- tetragonal YNbO4 in I41/a: GGA-PBEsol (remark: without LO-TO splitting) maximum zone-center phonon frequency (no LO-TO splitting) 785 1/cm; vs observed: YNbO4 (M fergusonite (monoclinic), C2/c): highest zone-centre phonon 832 cm⁻¹ (Raman-active modes only, Raman spectroscopy)
- RuWCN in P3m1: SevenNet-l3i5 (machine-learned potential) (remark: without LO-TO splitting) maximum zone-center phonon frequency (no LO-TO splitting) 867 1/cm
- rock-salt LuN: GGA-PBE (remark: doubtful; without LO-TO splitting) maximum zone-center phonon frequency (no LO-TO splitting) 207 1/cm; vs observed: LuN (Fm-3m): highest zone-centre phonon 273 cm⁻¹ (film, far-infrared FTIR)
- TaS2, 2D form: LDA (remark: without LO-TO splitting) maximum zone-center phonon frequency (no LO-TO splitting) 398 1/cm
- NbSeTe, sheet: SevenNet-l3i5 (machine-learned potential) (remark: without LO-TO splitting) maximum zone-center phonon frequency (no LO-TO splitting) 251 1/cm
- antiperovskite Cr3GaN in Pm-3m: SevenNet-0 (machine-learned potential) (remark: without LO-TO splitting) maximum zone-center phonon frequency (no LO-TO splitting) 611 1/cm
- InTe in P63/mmc, +0.75% uniaxial strain along [11-20]: PBE+D3(BJ) (remark: without LO-TO splitting) maximum zone-center phonon frequency (no LO-TO splitting) 202 1/cm
- rock-salt TiC in Fm-3m, at 2.5 GPa: AM05 (remark: without LO-TO splitting) maximum zone-center phonon frequency (no LO-TO splitting) 553 1/cm
- Mg4SiGe in P4/mmm, +3% uniaxial strain along [100], other dimensions held: GGA-PBE (remark: without LO-TO splitting) maximum zone-center phonon frequency (no LO-TO splitting) 322 1/cm
- CuAu-ordered Ga2PAs in P-4m2, -1% biaxial strain in the (001) plane: GGA-PBE (remark: without LO-TO splitting) maximum zone-center phonon frequency (no LO-TO splitting) 344 1/cm
- CaCeZr2O7 in Imma: MACE-MPA-0 (machine-learned potential) (remark: without LO-TO splitting) maximum zone-center phonon frequency (no LO-TO splitting) 742 1/cm
- In3GaSe4 in P3m1: MACE-MPA-0+D3(BJ) (machine-learned potential) (remark: without LO-TO splitting) maximum zone-center phonon frequency (no LO-TO splitting) 252 1/cm
- alpha-Sn: GFN1-xTB (tight binding) (remark: without LO-TO splitting) maximum zone-center phonon frequency (no LO-TO splitting) 214 1/cm; vs observed: Sn (alpha (diamond cubic), Fd-3m): highest zone-centre phonon 196.7 cm⁻¹ (film, 300 K, Raman mapping)
- trigonal Ti2V3MoN6 in P3m1: GFN1-xTB (tight binding) (remark: doubtful: it relaxed to a cell whose proportions differ from the given one's by over 8%; without LO-TO splitting) maximum zone-center phonon frequency (no LO-TO splitting) 517 1/cm
- rhombohedral GaAl3As3Bi in R3m: GFN1-xTB (tight binding) (remark: without LO-TO splitting) maximum zone-center phonon frequency (no LO-TO splitting) 322 1/cm
- MgCdSTe in P3m1, +3% biaxial strain in the (0001) plane: PW91 (remark: without LO-TO splitting) maximum zone-center phonon frequency (no LO-TO splitting) 327 1/cm
- rock-salt LaSb, ε_biax = +2% in the (001) plane, all other strains zero: PET-OMat-S (machine-learned potential) (remark: without LO-TO splitting) maximum zone-center phonon frequency (no LO-TO splitting) 112 1/cm
- rock-salt LaAs in Fm-3m: GGA-PBE (remark: without LO-TO splitting) maximum zone-center phonon frequency (no LO-TO splitting) 121 1/cm
- Si-XII: spline MEAM (force field) (remark: doubtful: this method may have relaxed the cell to another structure than the given one; without LO-TO splitting) maximum zone-center phonon frequency (no LO-TO splitting) 575 1/cm; vs observed: Si (diamond cubic, Fd-3m): highest zone-centre phonon 520 cm⁻¹ (single crystal, micro-Raman)
- TaSi5C6 in P3m1: GFN1-xTB (tight binding) (remark: without LO-TO splitting) maximum zone-center phonon frequency (no LO-TO splitting) 795 1/cm
- TaSiGe2 in P-4m2: PET-OMAD-S (machine-learned potential) (remark: without LO-TO splitting) maximum zone-center phonon frequency (no LO-TO splitting) 343 1/cm
- NiTi2 in Fm-3m: GGA-PBEsol (remark: without LO-TO splitting) maximum zone-center phonon frequency (no LO-TO splitting) 260 1/cm
- α-GeTe, under biaxial strain of -1.6% in the (0001) plane: GGA-PBEsol (remark: without LO-TO splitting) maximum zone-center phonon frequency (no LO-TO splitting) 129 1/cm; vs observed: unstrained GeTe (rhombohedral, R3m): highest zone-centre phonon 122 cm⁻¹ (A1 mode, Raman)
- rhombohedral AgAlSSe in R3m, under biaxial strain of -1.5% in the (0001) plane: GGA-PBEsol (remark: without LO-TO splitting) maximum zone-center phonon frequency (no LO-TO splitting) 532 1/cm
- tetragonal MoGeSi in I4mm: SevenNet-0 (machine-learned potential) (remark: without LO-TO splitting) maximum zone-center phonon frequency (no LO-TO splitting) 295 1/cm
- monoclinic Sn8SSe3Te4 in C2/m: PET-MAD-S 1.6 (machine-learned potential) (remark: without LO-TO splitting) maximum zone-center phonon frequency (no LO-TO splitting) 130 1/cm
- monoclinic In4P3As in Cm: GFN1-xTB (tight binding) (remark: without LO-TO splitting) maximum zone-center phonon frequency (no LO-TO splitting) 341 1/cm
- trigonal In3GaSe3S in P3m1: PET-OMAD-S+D3(BJ) (machine-learned potential) (remark: without LO-TO splitting) maximum zone-center phonon frequency (no LO-TO splitting) 282 1/cm
- 2H-Au: PET-OMat-S (machine-learned potential) (remark: without LO-TO splitting) maximum zone-center phonon frequency (no LO-TO splitting) 135 1/cm
- orthorhombic MgSiAs2 in Pna21: PET-MAD-S 1.6 (machine-learned potential) (remark: without LO-TO splitting) maximum zone-center phonon frequency (no LO-TO splitting) 400 1/cm
- tetragonal SrPbHf2O6 in P4/mmm: MACE-MPA-0 (machine-learned potential) (remark: without LO-TO splitting) maximum zone-center phonon frequency (no LO-TO splitting) 769 1/cm
- δ-HfN, under biaxial strain of -0.5% in the (001) plane: GGA-PBEsol (remark: without LO-TO splitting) maximum zone-center phonon frequency (no LO-TO splitting) 526 1/cm